According to HSE06, the (100) surface of In2GaAs3 (space group Imm2) (8.4 Å film) has a calculated band gap of 1.67 eV. According to PBE, the (100) face of orthorhombic barium phosphide (Ba5P4) (space group Pnma, #62) (8.3-Å-thick slab) has a calculated band gap of 0.57 eV. According to HSE03, a (10-10) film of InGaAlAs3 (about 7 Å thick (on the ordered crystal's own axes)) has a calculated band gap of 1.44 eV. According to SCAN, a 2D sheet of orthorhombic indium bromide (InBr) (space group Cmcm, #63) (1 monolayer) has a calculated band gap of 2.90 eV. Measurements on bulk InBr (Cmcm) find a band gap of 2.13 eV (single crystal, 2 K, wavelength-modulated absorption). According to HSE06@PBE, the (11-20) face of trigonal Al3P2As (space group P3m1, #156) (9.8-Å-thick slab) has a calculated band gap of 1.56 eV. According to rSCAN, trigonal aluminum indium gallium arsenide (Al2InGa3As6) (space group P31m, #157) has a calculated band gap of 0.91 eV. According to LDA, the (100) face of monoclinic Pd-Ni compound Pd2Ni5 (space group C2/m, #12) (4.0-Å-thick slab) has a calculated band gap of 0.00 eV. According to LDA, a (010) surface slab of Ta2AsP (~8 Å slab cut parallel to the {100} planes of the tetragonal parent structure) has a calculated band gap of 0.00 eV. According to PBE+D3(BJ), monoclinic Sc2Sb2S3Te3 (space group Cm, #8) has a calculated band gap of 0.53 eV. At the HSE06 level, a 2D sheet of SnGeSSe3 shows a calculated band gap of 0.97 eV. At the PBEsol level, the (100) face of orthorhombic Pb3SSe2 (space group Immm, #71) (8.5-Å-thick slab) shows a calculated band gap of 1.08 eV. According to PBEsol, the (110) surface of B2 HfRu (space group Pm-3m) (6.8 Å film) has a calculated band gap of 0.00 eV. According to HSE06@PBE, PbHgSe2 (space group R3m) has a calculated band gap of 1.02 eV. At the PBE level, the (10-10) face of trigonal hafnium zirconium nitride (HfZr2N3) (space group P-3m1, #164) (8.4-Å-thick slab) shows a calculated band gap of 0.00 eV. At the HSE06@PBE level, a 2D sheet of 3R-MoS2 (5 layers thick) shows a calculated band gap of 1.30 eV. At the HSE06@PBE level, a (11-20) surface slab of magnesium zinc selenide (MgZnSe2) (about 8 Å thick, with tellurium in place of the outermost selenium) shows a calculated band gap of 3.28 eV. According to rev-vdW-DF2, tetragonal ZrSiTe (space group P4/nmm, #129) has a calculated band gap of 0.00 eV. According to r2SCAN, the (001) surface of AgReO4 (space group I41/a) (8.7 Å film) has a calculated band gap of 2.44 eV. According to HSEsol, tetragonal yttrium bismuth vanadium oxide (YBiV2O8) (space group I-4m2, #119) has a calculated band gap of 3.92 eV. Experiment gives Bi0.5Y0.5VO4 (alloy, I41/amd) a band gap of 2.7 eV (diffuse reflectance onset). According to PBEsol, the (110) surface of rock-salt ScBi (space group Fm-3m) (8.4 Å film) has a calculated band gap of 0.00 eV. According to PBE0@PBE, a 2D sheet of monoclinic As2Se3 (space group P21/c, #14) (1 monolayer) has a calculated band gap of 3.31 eV. In experiments on bulk As2Se3 (P21/c), the band gap is 1.8 eV. At the PBE level, the (10-11) face of trigonal titanium oxide (TiO2) (space group P3121, #152) (3.9-Å-thick slab) shows a calculated band gap of 2.63 eV. When bulk TiO2 (phase not stated) is measured, the band gap is 3.05 eV (at T above 800 K). According to HSE06, the (100) face of orthorhombic Zn2NCl (space group Pna21, #33) (9.1-Å-thick slab) has a calculated band gap of 3.05 eV. Measurements on bulk Zn2NCl (Pna21) find a band gap of 3.21 eV. At the r2SCAN level, the (11-20) surface of ferroelectric LiNbO3 (space group R3c) (7.6 Å film) shows a calculated band gap of 3.05 eV. Experiment gives bulk LiNbO3 (R3c) a band gap of 4.0 eV (approximate value).